CoNiGeSi [Pmc2$_{1}$] ((100)-plane biaxial strain: -2.25%, cell clamped out of plane) was studied in PBE, where its density of electronic states g(E) within roughly 0.2 eV on either side of the Fermi level equals 0.315 states/eV per atom, its strain-induced change in total energy equals 15.22 meV per atom and its average in-plane stress (σ$_{xx}$ + σ$_{yy}$)/2 (tensile > 0) equals -8.839 GPa.
Pd$_{2}$NiCd [Pmm2] (at the lattice parameters of Pd$_{2}$NiZn) was studied in PBEsol, where its density of electronic states g(E) within roughly 0.2 eV on either side of the Fermi level equals 0.904 states/eV per atom, its avg. Fermi velocity v$_{F}$ equals 2.788 10⁵ m/s, its spin polarisation of the electronic states near the Fermi level equals -36.10 % and its maximum spin magnetic moment on a single atom equals 0.298 μ_B.
Within WC, CaNi$_{2}$P$_{2}$ [I4/mmm] (+1.2% uniaxial deformation along [001]) is found to have a density of electronic states g(E) within roughly 0.2 eV on either side of the Fermi level of 0.440 states/eV per atom.
Within PBEsol, AuCu$_{2}$Sn [Pmmn] ([001], [010] shear strain component = +3.38%) is found to have a density of electronic states g(E) within roughly 0.2 eV on either side of the Fermi level of 0.259 states/eV per atom, a strain-induced change in total energy of 1.156 meV per atom and a tangential stress of 0.761 GPa.
Within r2SCAN, Zr$_{2}$TaNb$_{2}$N$_{5}$ [R3m] (biaxially strained by -2.25% in the (0001) plane) is found to have a density of electronic states g(E) within roughly 0.2 eV on either side of the Fermi level of 0.402 states/eV per atom.
WGeSi [Cm] (-1.2% uniaxial strain along [100]) was studied in PBEsol, where its density of electronic states g(E) within roughly 0.2 eV on either side of the Fermi level equals 0.151 states/eV per atom, its strain-induced change in total energy equals 2.861 meV per atom and its uniaxial stress (tension positive) equals -5.492 GPa.
shandite-type Ni$_{3}$Sn$_{2}$S$_{2}$ (biaxially strained by +0.5% in the (10$\bar{1}$0) plane) was studied in rev-vdW-DF2, where its density of electronic states g(E) within roughly 0.2 eV on either side of the Fermi level equals 0.507 states/eV per atom.
Ti2MoNi [P4/mmm] was studied in WC, where its density of electronic states g(E) within roughly 0.2 eV on either side of the Fermi level equals 0.912 states/eV per atom and its avg. Fermi velocity v$_{F}$ equals 2.932 10⁵ m/s.
Within r²SCAN+D3(BJ), rock-salt GaAs [Fm-3m] is found to have a density of electronic states g(E) within roughly 0.2 eV on either side of the Fermi level of 0.522 states/eV per atom, an avg. Fermi velocity v$_{F}$ of 9.258 10⁵ m/s and a relative energy vs. the sphalerite-type polymorph of 374.3 meV per atom.
Sn$_{3}$SiC$_{2}$ [P3m1] (at the lattice parameters of Ge$_{3}$SiC$_{2}$) was studied in rVV10 (remark: doubtful), where its density of electronic states g(E) within roughly 0.2 eV on either side of the Fermi level equals 0.270 states/eV per atom.
TaMo$_{5}$ [P2/m] was studied in PBE, where its density of electronic states g(E) within roughly 0.2 eV on either side of the Fermi level equals 0.504 states/eV per atom.
In$_{3}$AsSb$_{2}$ [I4/mmm] (biaxially strained by -3% in the (001) plane) was studied in PBE (remark: doubtful: the k-mesh, or the interpolation on it, may be too coarse), where its density of electronic states g(E) within roughly 0.2 eV on either side of the Fermi level equals 0.571 states/eV per atom.
SrIn2Al2 [Imm2] was studied in PBEsol, where its density of electronic states g(E) within roughly 0.2 eV on either side of the Fermi level equals 0.273 states/eV per atom.
Sr4Al2PN [Amm2] was studied in r2SCAN, where its density of electronic states g(E) within roughly 0.2 eV on either side of the Fermi level equals 0.386 states/eV per atom.
RuPt [R$\bar{3}$m] (biaxially strained by -0.5% in the (0001) plane) was studied in r2SCAN, where its density of electronic states g(E) within roughly 0.2 eV on either side of the Fermi level equals 1.373 states/eV per atom, its avg. Fermi velocity v$_{F}$ equals 4.427 10⁵ m/s, its strain-induced change in total energy equals 1.581 meV per atom and its average in-plane stress (σ$_{xx}$ + σ$_{yy}$)/2 (tensile > 0) equals -3.158 GPa.
Within revTPSS, sudburyite (PdSb) (biaxially strained by +1.5% in the (10$\bar{1}$0) plane) is found to have a density of electronic states g(E) within roughly 0.2 eV on either side of the Fermi level of 0.453 states/eV per atom, a strain-induced change in total energy of 3.367 meV per atom and an average in-plane stress (σ$_{xx}$ + σ$_{yy}$)/2 (tensile > 0) of 1.690 GPa.
tetragonal perovskite SrRuO$_{3}$ [I4/mcm] (biaxially strained by -0.5% in the (001) plane) was studied in PBEsol, where its density of electronic states g(E) within roughly 0.2 eV on either side of the Fermi level equals 0.537 states/eV per atom, its spin polarisation of the electronic states near the Fermi level equals -17.21 %, its maximum spin magnetic moment on a single atom equals 0.845 μ_B, its strain-induced change in total energy equals 0.564 meV per atom and its average in-plane stress (σ$_{xx}$ + σ$_{yy}$)/2 (tensile > 0) equals -1.532 GPa. In the lab, unstrained SrRuO3 (Pnma) shows an ordered moment of 1.4 μB (for Ru, neutron powder diffraction).
InBe$_{4}$Au$_{3}$ [R3] was studied in WC, where its density of electronic states g(E) within roughly 0.2 eV on either side of the Fermi level equals 0.228 states/eV per atom.
Within PBE, Au$_{2}$AgSb [Amm2] (remark: doubtful) is found to have a density of electronic states g(E) within roughly 0.2 eV on either side of the Fermi level of 0.318 states/eV per atom.
Within LDA, IrPtS$_{2}$Te$_{2}$ [Cm] (biaxially strained by -0.75% in the (001) plane) is found to have a density of electronic states g(E) within roughly 0.2 eV on either side of the Fermi level of 0.276 states/eV per atom, a strain-induced change in total energy of 0.821 meV per atom and an average in-plane stress (σ$_{xx}$ + σ$_{yy}$)/2 (tensile > 0) of -0.943 GPa.
Ir2Pd2Si3Ge [Pm] was studied in WC, where its density of electronic states g(E) within roughly 0.2 eV on either side of the Fermi level equals 0.189 states/eV per atom.
Within r2SCAN, Ga$_{5}$N$_{2}$Sb$_{3}$ [Imm2] (at a pressure of 3 GPa) is found to have a density of electronic states g(E) within roughly 0.2 eV on either side of the Fermi level of 0.214 states/eV per atom.
Within r²SCAN+rVV10, SbB$_{3}$N$_{4}$ [P$\bar{6}$m2] (at the lattice parameters of AlB$_{3}$N$_{4}$) is found to have a density of electronic states g(E) within roughly 0.2 eV on either side of the Fermi level of 0.089 states/eV per atom.
layered perovskite Sr2MoO4 [I4/mmm] was studied in PBE, where its density of electronic states g(E) within roughly 0.2 eV on either side of the Fermi level equals 0.373 states/eV per atom.